Calculated properties

Ga3AlN4 (I-42m) by DFT (PBEsol) → volume 11.1 Å³ per atom
hexagonal InZr4AgC2 (P-6m2) by OFR2 → volume 17.6 Å³ per atom
tetragonal AgK3Br2 (I4/mmm) by MACE-MPA-0 (machine-learned potential) → volume 39.4 Å³ per atom
Ti3C2Si MAX phase by PET-MAD-S 1.6 (machine-learned potential) → volume 12.1 Å³ per atom; vs experiment: volume = 12.06 Å³/atom (diffraction)
anticotunnite Na2S by DFT (PBEsol) → volume 21.0 Å³ per atom; vs experiment: Na2S (Fm-3m): volume = 23.39 Å³/atom (diffraction)
rhombohedral Hg3BeTeS3 (R3m), -0.8% [1-100] uniaxial strain by DFT (r2SCAN) → volume 24.7 Å³ per atom
Ag2VAsO6 (P-1) by DFT (PBEsol) → volume 13.0 Å³ per atom
TiGe (Cmcm) by DFT (LDA) → volume 15.1 Å³ per atom
tetragonal CuAg2Mg (I4/mmm), +1.2% (110) biaxial strain by EAM (force field) → volume 17.3 Å³ per atom
tetragonal Ir2CaSiGe (I4mm), +2% (100) biaxial strain by hybrid DFT (HSE06) → volume 17.7 Å³ per atom
Sr2Y2O5 (C2/m) by AM05 → volume 15.9 Å³ per atom
Hf2ZrTiN2 (Amm2) by PET-OMat-S (machine-learned potential) → volume 14.9 Å³ per atom
cubic ordered Na0.5K0.5In0.5Ga0.5F3 (F-43m) by M06-SX → volume 14.5 Å³ per atom
monoclinic ordered SnPtS3.5Te0.5 (Cm) by MACE-MPA-0+D3(BJ) (machine-learned potential) → volume 22.2 Å³ per atom
trigonal SnSiC (P-3m1), +1.5% [1-100] uniaxial strain by hybrid DFT (HSE06) → volume 17.8 Å³ per atom
cubic PdTa3 (Pm-3n) by MACE-MPA-0 (machine-learned potential) → volume 17.0 Å³ per atom
tetragonal ordered HfIn0.5Ga0.5 (P4/mmm) by MS2 → volume 19.2 Å³ per atom
tetragonal MoFeLaC2 (I-4m2) by HSEsol → volume 13.1 Å³ per atom
tetragonal GaHg2AgTe4 (I-42m) by hybrid DFT (HSE06) → volume 33.1 Å³ per atom
monoclinic Al4Se3S2 (C2/m) by DFT (PBEsol) → volume 19.3 Å³ per atom
monoclinic TiZr2Y3N6 (C2/m) by vdW-DF3-opt1 → volume 12.5 Å³ per atom
LaHg3Al (I4mm), +0.5% biaxial strain in the (001) plane by DFT (LDA) → volume 22.9 Å³ per atom
double perovskite AgCs2SbBr6 by DFT (r2SCAN) → volume 35.5 Å³ per atom
V2CP MAX phase (P63/mmc) by DFT (PBEsol) → volume 10.8 Å³ per atom